Crystal  Space group  Theory  ΔHf [eV/atom]  experiment
BrClInNa  P4mm  MACE-MPA-0 (machine-learned potential)  -1.25  -
Cl6Cs2LaNa  P4/mmm  r2SCAN meta-GGA  -2.42  Cl6Cs2LaNa (ideal cryolite (elpasolite), cubic, Fm-3m): formation enthalpy = -2391 kJ/mol (single crystal, 298 K, solution calorimetry with thermochemical cycle)